Calculated properties

Ba3Mn2O5 (Immm, #71)
functional: r2SCAN meta-GGA
net magnetic moment: 0.77 μB/atom

BeHgS2 (R3m, #160)
functional: r2SCAN meta-GGA
hole mass (harmonic mean over directions): 0.408 m_e

In2ScAlN4 (Pm, #6), (100) plane strained biaxially by +3%, remaining dimensions unchanged
functional: revTPSS
calculated band gap: 0.77 eV

Pt4SiPb3 (Pm), on the lattice of Pt4SiGe3
functional: r2SCAN meta-GGA
density of states within about 0.2 eV of the Fermi level: 0.202 states/eV per atom

D03 Fe3Ga (Fm-3m)
functional: DFT (PBEsol)
net magnetic moment: 1.55 μB/atom

AuAgO8Cl2 (R3m, #160)
functional: PBE+D3(BJ)
volume: 21.3 Å³/atom

FeCoNi2 (Fm-3m, #225)
functional: DFT (PBEsol)
lattice constant a: 5.564 Å
density: 8.951 g/cm³
mean distance to the nearest neighbour: 2.409 Å

YInN2 (P-3m1, #164)
functional: DFT (PBEsol)
formation energy: -0.87 eV/atom

Ti2CoCu (P4/mmm), +2% biaxial strain in the (100) plane, other dimensions held
functional: DFT (PBEsol)
density of states within about 0.2 eV of the Fermi level: 1.271 states/eV per atom
spin polarisation near the Fermi level: 7.62 %
largest spin moment on one atom: 0.733 μB

Sr3Fe2O5 (Immm), +1% biaxial strain in the (001) plane
functional: optB86b-vdW
remark: doubtful
net magnetic moment: 0.50 μB/atom

Fe2Si5 (P4/mmm, #123), (001) plane strained biaxially by +3%
functional: r2SCAN meta-GGA
density of states within about 0.4 eV of the Fermi level: 0.417 states/eV per atom

In2BAs3 (P3m1), +1% uniaxial strain along [0001]
functional: MACE-MPA-0 (machine-learned potential)
volume: 24.7 Å³/atom

BiSbSTe2, 2D slab
functional: DFT (PBE)
electron affinity: 4.32 eV

MnCrTi2O6 (R3)
functional: DFT (PBEsol)
remark: not the ground state
largest spin moment on one atom: 4.081 μB

α-NaOH (Cmcm, #63), (001) plane strained biaxially by +4.5%
functional: r2SCAN meta-GGA
mean electron effective mass: 0.53 m_e

IrO2 (Pa-3), +2% biaxial strain in the (111) plane
functional: PW91
remark: without LO-TO splitting
highest zone-center phonon frequency: 668 cm-1
lab value: unstrained IrO2 (rutile, P42/mnm): highest zone-centre phonon 752 cm⁻¹ (Raman scattering)

Mg3SSe2 (P-6m2, #187)
functional: HSE06@PBE
calculated band gap: 2.68 eV

WMoSe2Te2 (P3m1), +6.75% shear strain between [11-20] and [0001]
functional: GW (G0W0@PBE)
calculated band gap: 0.91 eV

MnCo (P4/mmm), -3% biaxial strain in the (110) plane
functional: DFT (PBE)
remark: doubtful: it includes the strain energy of another functional's geometry
energy relative to the unstrained cell: 56.46 meV/atom

GeSi6 (R3m, #160)
functional: DFT (PBEsol)
volume: 20.4 Å³/atom

Ba2ZrTiO6 (P4mm, #99), (110) plane strained biaxially by -1.5%
functional: DFT (PBE)
energy relative to the unstrained cell: 6.563 meV/atom
mean in-plane stress, positive in tension: -4.932 GPa

Ca2CdZnSe4 (P4/mmm, #123)
functional: SevenNet-l3i5 (machine-learned potential)
shear modulus (Hill average): 26.55 GPa
Young's modulus (Hill average): 68.50 GPa
elastic constant C11: 95.29 GPa
elastic constant C12: 34.49 GPa
elastic constant C13: 32.84 GPa
elastic constant C33: 98.72 GPa

TiNiCuAl (P4mm, #99)
functional: WC
net magnetic moment: 0.13 μB/atom

TaWC2 (P4/mmm), -0.75% biaxial strain in the (001) plane
functional: DFT (PBEsol)
lattice constant a: 3.079 Å
lattice constant c: 4.417 Å
density: 15.41 g/cm³
mean distance to the nearest neighbour: 2.177 Å
shortest distance from Ta to its first shell of neighbours: 2.177 Å
longest distance from Ta to its first shell of neighbours: 2.209 Å